Computed values

Crystal, Space group, Theory, Remark, Theoretical energy gap [eV], experiment
LuAgTe2, P-421m, HSE06 hybrid DFT, -, 1.41, -
LiMgAs, "F-43m, no. 216", HSE06 hybrid DFT, -, 1.94, -
YOF, "P-3m1, no. 164", HSE06 hybrid DFT, -, 6.59, YOF (R-3m): band gap = 7.2 eV (powder)
LaZn3P3, "Pnma, no. 62", HSE06 hybrid DFT, -, 0.53, "LaZn3P3 (hexagonal ScAl3C3-type, P63/mmc): band gap = 0.4 eV (powder, UV-Vis diffuse reflectance)"
TbThAl4, "F-43m, no. 216", r2SCAN meta-GGA, 4f levels left out, 0.00, -
BaPt3, "R-3m, no. 166", r2SCAN meta-GGA, -, 0.00, -
Pt2InSn2, "P63/mmc, no. 194", r2SCAN meta-GGA, -, 0.00, -
Ba2PCl, "R-3m, no. 166", r2SCAN+rVV10, -, 1.33, -
Cs2KAlO3, C2/m, HSE06 hybrid DFT, -, 4.40, -
NaSbCl2F4, "P-1, no. 2", r2SCAN+rVV10, -, 3.94, -
K3Cu3Se2S, Cmcm, r2SCAN+rVV10, -, 0.73, -
LaCuS2, "P21/c, no. 14", HSE06 hybrid DFT, -, 2.20, -